{"formula": "rock-salt tin(II) telluride", "measured": "band gap = 0.18 eV (NaCl type, 300 K)", "xc": "r2SCAN", "remark": "doubtful: the gap is so narrow that the bands may be crossed or inverted", "calculated energy gap [eV]": 0.1}
{"formula": "Fe3Zn4", "sg": "C2/m", "xc": "MACE-MPA-0 (machine-learned potential)", "remark": "doubtful: it relaxed to a cell whose proportions differ from the given one's by over 8%", "isotropic shear modulus μ (Hill approximation) [GPa]": 43.78, "Young's modulus (Voigt–Reuss–Hill average) [GPa]": 117.8, "Poisson's ratio (Hill)": 0.346, "polycrystalline longitudinal sound velocity [km/s]": 4.847, "transverse wave speed cT in a polycrystalline solid [km/s]": 2.355, "Debye temperature from elastic wave velocities [K]": 335.9}
{"formula": "gold manganese arsenide (AuMnAs)", "sg": "P4/nmm", "case": "fixed CuMnAs cell", "xc": "r2SCAN+rVV10", "maximum site-projected spin moment [μB]": 3.671}
{"formula": "copper cobalt nitride (Cu₃CoN)", "sg": "R3m", "case": "fixed Ni₃CoN cell", "xc": "LDA", "density of electronic states g(E) within roughly 0.2 eV on either side of the Fermi level [states/eV per atom]": 0.731, "maximum site-projected spin moment [μB]": 0.000}
{"formula": "simple cubic Ge", "sg": "Pm-3m", "measured": "Ge (Fd-3m): Poisson's ratio = 0.207 (isotropic average of measured elastic constants), longitudinal speed of sound = 5.41 km/s, Debye temperature = 374 K (compiled low-temperature limit); Ge (cubic, Fd-3m): transverse speed of sound = 3.2 km/s", "xc": "GFN1-xTB (tight binding)", "second-order elastic constant C44 [GPa]": 23.61, "Poisson's ratio (Hill)": 0.369, "polycrystalline longitudinal sound velocity [km/s]": 4.762, "transverse wave speed cT in a polycrystalline solid [km/s]": 2.171, "Debye temperature from elastic wave velocities [K]": 269.2}
{"formula": "SnVS₂Se₂", "case": "ultrathin sheet", "xc": "WC", "density of electronic states g(E) within roughly 0.2 eV on either side of the Fermi level [states/eV per atom]": 0.374, "electron spin polarization in an energy window around EF [%]": 30.91, "maximum site-projected spin moment [μB]": 0.489}
{"formula": "ZrSSe", "sg": "P3m1", "case": "on the lattice of SnSSe", "xc": "MACE-MPA-0+D3(BJ) (machine-learned potential)", "isotropic shear modulus μ (Hill approximation) [GPa]": 21.01, "Young's modulus (Voigt–Reuss–Hill average) [GPa]": 50.83, "second-order elastic constant C11 [GPa]": 114.9, "second-order elastic constant C12 [GPa]": 17.93, "second-order elastic constant C13 [GPa]": 4.71, "second-order elastic constant C33 [GPa]": 31.28}
{"formula": "magnesium zinc fluoride (Mg₃ZnF₈)", "sg": "Imm2", "xc": "SevenNet-l3i5 (machine-learned potential)", "incompressibility [GPa]": 90}
{"formula": "SnGe₂SiO₈", "sg": "Cmmm", "case": "-1.5% [100] uniaxial strain", "xc": "SCAN", "calculated Eg^dir [eV]": 2.494}
{"formula": "Mo-Ir-Co compound Mo₂IrCo", "sg": "P3m1", "case": "under biaxial strain of -0.5% in the (0001) plane", "xc": "PBEsol", "lattice strain perpendicular to the (0001) planes [%]": 0.341}
{"formula": "InPtAgGa", "sg": "F-43m", "xc": "rev-vdW-DF2", "remark": "doubtful", "density of electronic states g(E) within roughly 0.2 eV on either side of the Fermi level [states/eV per atom]": 0.243}
{"formula": "barium oxide", "sg": "P4/nmm", "case": "fixed PbO cell", "measured": "unstrained BaO (phase not stated): electron mass = 0.86 m_e (500 to 700 K, polaron, Hall mobility)", "xc": "PBEsol", "electron band mass [mₑ]": 0.43}
{"formula": "titanium hafnium niobium oxide (TiHf₂NbO₈)", "sg": "Cmm2", "xc": "optB88-vdW", "cell volume per atom [Å³/atom]": 12}
{"formula": "indium gallium selenide (InGa₃Se₄)", "sg": "P3m1", "xc": "revTPSS", "electron band mass [mₑ]": 0.10}
{"formula": "hafnium titanium oxide (HfTi₃O₈)", "sg": "C2/m", "case": "under biaxial strain of +1% in the (100) plane", "xc": "PBEsol", "cell volume per atom [Å³/atom]": 11}
{"formula": "scandium indium oxide (ScIn₃O₆)", "sg": "Cm", "xc": "HSE06", "calculated energy gap [eV]": 3.3}
{"formula": "Ru-Pt-Ag compound Ru₅Pt₃Ag₂", "sg": "Cmmm", "xc": "RPBE", "net magnetic moment μ [μB/atom]": 0.1}
{"formula": "SnWO5", "sg": "I4mm", "case": "at 6 GPa", "xc": "LDA", "cell volume per atom [Å³/atom]": 17}
{"formula": "mercury zinc sulfide (HgZnS₂)", "sg": "P6₃mc", "xc": "r2SCAN", "hole effective mass (harmonic mean over directions) [mₑ]": 0.286}
{"formula": "SnSi5", "sg": "P-3m1", "xc": "PBE", "density of electronic states g(E) within roughly 0.4 eV on either side of the Fermi level [states/eV per atom]": 0.091}
{"formula": "Al₂PSb", "sg": "Cm", "xc": "PET-OMat-S (machine-learned potential)", "formation energy per atom [eV/atom]": 0.0}
{"formula": "PbTiCl₃I₃", "case": "ultrathin sheet, ε_biax = -1.6% in plane", "xc": "PW91", "remark": "doubtful", "electron affinity (EA) [eV]": 4.8}
{"formula": "B₂NP", "sg": "P-6m2", "xc": "LDA", "min. optical phonon freq. at Γ (imag. as negative) [cm⁻¹]": -299.5}
{"formula": "PZT 50/50", "sg": "Pmm2", "case": "under biaxial strain of +1.5% in the (001) plane", "xc": "LDA", "remark": "doubtful: the cells may differ in a second way, such as a distortion that only some of them made, so their differences needn't come from the stated change", "hole effective mass (harmonic mean over directions) [mₑ]": 0.522}
{"formula": "VNbS4", "sg": "P-6m2", "xc": "LDA", "remark": "doubtful", "net magnetic moment μ [μB/atom]": 0.1}
{"formula": "Hf2MnCo", "sg": "I4/mmm", "xc": "PBEsol", "cell volume per atom [Å³/atom]": 15}
{"formula": "ruthenium cobalt silicide (RuCo₃Si₄)", "sg": "R3", "xc": "optB88-vdW", "density of electronic states g(E) within roughly 0.2 eV on either side of the Fermi level [states/eV per atom]": 0.728, "maximum site-projected spin moment [μB]": 0.005}
{"formula": "V2NbMoO8", "sg": "Cmmm", "xc": "PET-OMat-S (machine-learned potential)", "remark": "doubtful: it relaxed to a cell whose proportions differ from the given one's by over 8%", "isotropic shear modulus μ (Hill approximation) [GPa]": 78.95, "Young's modulus (Voigt–Reuss–Hill average) [GPa]": 208.5}
{"formula": "calcium titanium manganese oxide (Ca₂TiMnO₆)", "sg": "P4/mmm", "case": "fixed Sr₂TiMnO₆ cell", "xc": "LDA", "net magnetic moment μ [μB/atom]": 0.3}
{"formula": "wurtzite MgO", "sg": "P63mc", "measured": "MgO (rock-salt, Fm-3m): band gap = 7.8 eV (approximate)", "xc": "LDA", "calculated energy gap [eV]": 3.4}
{"formula": "Sr₃PSb", "sg": "Pmm2", "xc": "PBEsol", "remark": "doubtful: the gap is so narrow that the bands may be inverted", "electron band mass [mₑ]": 0.28}
{"formula": "titanium tungsten nitride (TiWN₂)", "sg": "P4/mmm", "xc": "SevenNet-l3i5 (machine-learned potential)", "formation energy per atom [eV/atom]": -0.8}